Simulation summary

According to DFT-PBEsol, SnSiO4 [C2221] has a calculated density of 3.613 g/cm³, a mean NN distance of 1.693 Å, a cell parameter a of 7.192 Å, a lattice parameter b of 7.211 Å, a lattice parameter c of 7.472 Å and an average distance d_avg from Sn to the 4 nearest atoms of 1.940 Å.
At the DFT (r2SCAN) level, NbWTi2O8 [Cm] shows a calculated density of 5.576 g/cm³, a mean NN distance of 1.890 Å, a cell parameter a of 12.53 Å, a lattice parameter b of 3.848 Å, a lattice parameter c of 6.598 Å and a β angle of the conventional unit cell of 110.5 deg.
At the DFT-PBEsol level, AlGa3N4 [Pm-3m] shows a calculated density of 6.628 g/cm³, a mean NN distance of 2.092 Å, a cell parameter a of 4.183 Å, an average distance d_avg from Al to the 6 nearest atoms of 2.092 Å and an average distance d_avg from Ga to the 6 nearest atoms of 2.092 Å.
At the DFT-PBE level, Co4La3ScTe4 [P-43m] shows a calculated density of 7.479 g/cm³, a mean NN distance of 2.746 Å, a cell parameter a of 6.449 Å, an average distance d_avg from Sc to the 4 nearest atoms of 2.649 Å and an average distance d_avg from La to the 4 nearest atoms of 2.843 Å.
At the PBE+D3(BJ) level, Hf2Se3S [Cm] shows a calculated density of 7.346 g/cm³, a mean NN distance of 2.603 Å, a cell parameter a of 13.61 Å, a lattice parameter b of 3.691 Å, a lattice parameter c of 6.380 Å and a β angle of the conventional unit cell of 117.9 deg.
According to DFT-PBEsol, CoMnNiPt [Imma] has a calculated density of 12.69 g/cm³, a mean NN distance of 2.544 Å, a cell parameter a of 5.181 Å, a lattice parameter b of 7.298 Å, a lattice parameter c of 5.088 Å and an average distance d_avg from Co to the 12 nearest atoms of 2.572 Å.
According to DFT (r2SCAN), Cl6K2W [Fm-3m] has a calculated density of 3.378 g/cm³, a mean NN distance of 2.610 Å, a cell parameter a of 9.773 Å and an average distance d_avg from K to the 12 nearest atoms of 3.456 Å. Experimentally, it has a = 9.88 Å (K2PtCl6 type).
According to DFT (r2SCAN), 2H-SiC [P63mc] has a calculated density of 3.223 g/cm³, a mean NN distance of 1.882 Å, an average distance d_avg from Si to the 4 nearest atoms of 1.886 Å and an average distance d_avg from C to the 4 nearest atoms of 1.886 Å. When it is measured, the density is 3.2 g/cm³ (2H wurtzite, single crystal, X-ray density, X-ray diffraction).
At the DFT-PBEsol level, Ba3O9SrTa2 [P-3m1] shows a calculated density of 7.205 g/cm³, a mean NN distance of 2.180 Å, a cell parameter a of 5.942 Å, a lattice parameter c of 7.578 Å and an average distance d_avg from Ta to the 6 nearest atoms of 2.013 Å. When Ba3O9SrTa2 (P-3m1) is measured, a = 5.95, c = 7.47 Å (powder).
At the DFT (LDA) level, AlO3Y [R-3c] shows a calculated density of 5.554 g/cm³, a mean NN distance of 1.940 Å, a cell parameter a of 5.217 Å, a lattice parameter c of 12.47 Å and an average distance d_avg from Y to the 12 nearest atoms of 2.602 Å. In experiments on AlO3Y (perovskite, Pnma), the density is 5.35 g/cm³ (from unit-cell volume).
According to DFT (r2SCAN), AsGa2N [Cm] has a calculated density of 5.850 g/cm³, a mean NN distance of 2.088 Å, a cell parameter a of 6.226 Å, a lattice parameter b of 10.69 Å, a lattice parameter c of 5.844 Å and a β angle of the conventional unit cell of 90.03 deg.
According to DFT-PBEsol, GeTiSn2O8 [R3m] has a calculated density of 2.629 g/cm³, a mean NN distance of 1.786 Å, a cell parameter a of 5.997 Å, a lattice parameter c of 29.56 Å, an average distance d_avg from Ti to the 4 nearest atoms of 1.790 Å and an average distance d_avg from Sn to the 4 nearest atoms of 1.920 Å.
At the DFT (LDA) level, BaCo3O6Sr2 [C2] shows a calculated density of 5.715 g/cm³, a mean NN distance of 1.997 Å, a cell parameter a of 9.568 Å, a lattice parameter b of 5.479 Å, a lattice parameter c of 6.488 Å and a β angle of the conventional unit cell of 90.81 deg.
According to DFT-PBE, Li8SSe3 [Pm-3m] has a calculated density of 2.584 g/cm³, a mean NN distance of 2.537 Å, a cell parameter a of 5.930 Å, an average distance d_avg from S to the 8 nearest atoms of 2.521 Å and an average distance d_avg from Se to the 8 nearest atoms of 2.584 Å.
At the DFT (LDA) level, B2Ga4PSb5 [P1] shows a calculated density of 5.852 g/cm³, a mean NN distance of 2.280 Å, a cell parameter a of 6.766 Å, a lattice parameter b of 6.891 Å, a lattice parameter c of 6.921 Å and an average P nearest-neighbor distance of 1.984 Å.
At the DFT-PBE level, AlGaSb2 [P3m1] shows a calculated density of 4.709 g/cm³, a mean NN distance of 2.688 Å, an average distance d_avg from Al to the 4 nearest atoms of 2.690 Å and an average distance d_avg from Ga to the 4 nearest atoms of 2.692 Å.
At the DFT-PBEsol level, Ba3BiSbSr [Imm2] shows a calculated density of 5.536 g/cm³, a mean NN distance of 3.520 Å, a cell parameter a of 5.146 Å, a lattice parameter b of 5.216 Å, a lattice parameter c of 18.55 Å and an average distance d_avg from Ba to the 5 nearest atoms of 3.675 Å.
At the DFT (r2SCAN) level, SnSi3C4 [Cm] shows a calculated density of 4.349 g/cm³, a mean NN distance of 1.849 Å, a cell parameter a of 10.19 Å, a lattice parameter b of 2.951 Å, a lattice parameter c of 6.421 Å and a β angle of the conventional unit cell of 96.73 deg.
According to DFT-PBEsol, Ag3Zn [Imm2] has a calculated density of 10.12 g/cm³, a mean NN distance of 2.751 Å, a cell parameter a of 2.862 Å, a lattice parameter b of 9.218 Å, a lattice parameter c of 4.839 Å and an average distance d_avg from Zn to the 12 nearest atoms of 2.816 Å.
According to DFT (r2SCAN), Ag3Hg3ScZr [Pm] has a calculated density of 11.08 g/cm³, a mean NN distance of 2.913 Å, a cell parameter a of 6.077 Å, a lattice parameter b of 4.702 Å, a lattice parameter c of 6.108 Å and a β angle of the conventional unit cell of 114.3 deg.
According to DFT (r2SCAN), Al8AsPSb6 [Amm2] has a calculated density of 3.990 g/cm³, a mean NN distance of 2.548 Å, a cell parameter a of 8.542 Å, a lattice parameter b of 8.523 Å, a lattice parameter c of 12.03 Å and an average distance d_avg from P to the 4 nearest atoms of 2.436 Å.
According to DFT-PBEsol, Al9GaIn2N12 [P31m] has a calculated density of 4.341 g/cm³, a mean NN distance of 1.912 Å, a cell parameter a of 5.516 Å, a lattice parameter c of 10.31 Å, an average distance d_avg from Ga to the 4 nearest atoms of 1.924 Å and an average distance d_avg from In to the 4 nearest atoms of 2.095 Å.
At the DFT-PBEsol level, Co2GeNi2Si3 [Pm] shows a calculated density of 6.831 g/cm³, a mean NN distance of 2.269 Å, a cell parameter a of 5.212 Å, a lattice parameter b of 3.173 Å, a lattice parameter c of 5.764 Å and a β angle of the conventional unit cell of 90.07 deg.
At the DFT-PBE level, AlGa4Zn3 [Imm2] shows a calculated density of 5.642 g/cm³, a mean NN distance of 2.491 Å, a cell parameter a of 4.181 Å, a lattice parameter b of 8.360 Å, a lattice parameter c of 8.455 Å and an average distance d_avg from Al to the 7 nearest atoms of 2.776 Å.